Computed values

Crystal; Symmetry; Case; Functional; Remark; Calculated bandgap [eV]; experimental value
GaIn₂O₆Sc; R3, no. 146; -; DFT-PBE; -; 2.68; -
BaO (barium oxide); P4/nmm, no. 129; -; GW (G0W0 from PBE); -; 4.63; BaO (rocksalt, Fm-3m): band gap 4.0 eV
SrI₂ (strontium iodide); Fm3̄m, no. 225; +1.5% biaxial strain in the (001) plane; HSE06@PBE; -; 3.99; -
Pb₂Pd; I4/mcm, no. 140; +0.5% biaxial strain in the (001) plane; DFT-PBE; -; 0.00; unstrained Pb2Pd (I4/mcm): band gap 0 eV (a metal, no gap)
MnBi (manganese bismuth); P6₃/mmc, no. 194; -1.5% biaxial strain in the (11-20) plane; AM05; -; 0.00; unstrained MnBi (low-temperature phase, NiAs type, P63/mmc): band gap 0 eV (metallic, no gap)
Pb₂STe; Imma, no. 74; -; WC; -; 0.00; -
alpha-PbO2-type germanium dioxide; Pbcn, no. 60; -; GW (G0W0 from PBE); -; 3.20; GeO2 (rutile, P42/mnm): band gap 4.68 eV (10 K, optical absorption)
Ga4TeSe2S; P3m1; P3m1 order with 0% unlike pairs; PBE0@PBE; -; 1.65; -
MoSe₄Te₄W₃; Pm, no. 6; +2.4% uniaxial strain along [100]; HSE06@PBE; -; 1.23; -
4H-silicon carbide; P6₃mc, no. 186; +0.75% biaxial strain in the (0001) plane; DFT-r2SCAN; -; 2.60; unstrained SiC (4H, P63mc): band gap 3.2 eV (scanning tunnelling spectroscopy)
InSbSeTe₂; -; atomically thin sheet, +1.5% biaxial strain in its plane; HSE06@PBE; -; 0.94; -
hexagonal-diamond germanium; -; +3.6% biaxial strain in the (10-10) plane, other dimensions held; DFT-HSE06; doubtful: the step to a band edge, which was taken from another method's bands, may not hold here; 0.00; -